Simulation summary

We ran DFT-r2SCAN on ThB12 (space group Fm-3m, #225) (at a pressure of 2.5 GPa) and found that its wavenumber of the lowest-lying optical phonon at the Brillouin zone centre (negative if imaginary) is 253.7 cm-1.
When CoAg (space group Pm-3m, #221) is calculated with DFT-PBEsol, the mean atomic volume is 14 Å3/atom.
We ran DFT-PBE on Ca2FeSbO6 (space group P21/m) (at 1.5 GPa) (remark: not the ground state) and found that its cell parameter a is 5.491 Å, its unit cell dimension b is 7.733 Å, its c-axis lattice parameter is 5.643 Å, its D_calc is 4.904 g cm⁻³, its mean nearest-neighbor separation is 2.064 Å and its shortest Fe–neighbor distance in the first coordination shell is 1.985 Å.
We ran DFT-PBEsol on SrAgSF (space group P4/nmm) and found that its average electron effective mass is 0.32 m_e.
We ran DFT-PBEsol on MgS3 (space group Pmm2, #25) and found that its formation energy per atom is -0.5 eV atom⁻¹.
Experiment gives Mg0.5Zn0.5O (alloy, P63mc) a band gap of 4.5 eV (film). When ordered Mg0.5Zn0.5O (space group C2/m, #12) is calculated with HSE06@PBE, the calculated direct gap Eg,dir is 4.339 eV.
Experimentally, unstrained AlN (P63mc) has a volume of 10.43 Å³/atom (diffraction). We ran DFT (LDA) on 2H-AlN (biaxially strained by -0.8% in the (10-10) plane) and found that its mean atomic volume is 10 Å3/atom.
As measured, unstrained RuAl (Pm-3m) has a band gap of 0 eV (metallic, no gap). When CsCl-type RuAl (biaxially strained by -1.5% in the (111) plane) is calculated with DFT-PBEsol, the calculated band gap Eg is 0.0 eV.
In the lab, Si (diamond, Fd-3m) shows a bulk modulus of 99 GPa. When hexagonal diamond Si (space group P63/mmc) is calculated with SCC-DFTB (tight binding), the bulk modulus B0 is 98 GPa.
When ZrTiInN (space group P-6m2, #187) (biaxially strained by -1.5% in the (0001) plane) is calculated with PW91, the density of electronic states g(E) within roughly 0.2 eV on either side of the Fermi level is 0.470 states/eV per atom.
We ran DFT-r2SCAN on Au2PdIn3Sn6 (space group Cm, #8) and found that its density of electronic states g(E) within roughly 0.4 eV on either side of the Fermi level is 0.397 states/eV per atom.
We ran DFT-PBE on a two-dimensional structure of ordered In0.5Ga0.5Se0.5Te0.5 and found that its hole effective mass (harmonic mean over directions) is 0.201 m_e.
When MnCoNi2 (space group Pmm2, #25) (biaxially strained by -3% in the (001) plane) is calculated with PET-OMat-S (machine-learned potential), the strain energy per atom is 13.88 meV/atom and the mean in-plane stress (negative in compression) is -7.372 GPa.
When epsilon-InSe is calculated with PET-OMAD-S+D3(BJ) (machine-learned potential), the mean atomic volume is 27 Å3/atom.
In experiments on SrTiO3 (Pm-3m), the volume is 11.85 Å³/atom (diffraction). We ran PBEsol+U on SrTiO3 (space group R3m, #160) (remark: doubtful) and found that its mean atomic volume is 12 Å3/atom.
We ran HSE06@PBE on SiWO5 (space group I4mm, #107) and found that its calculated direct gap Eg,dir is 3.477 eV.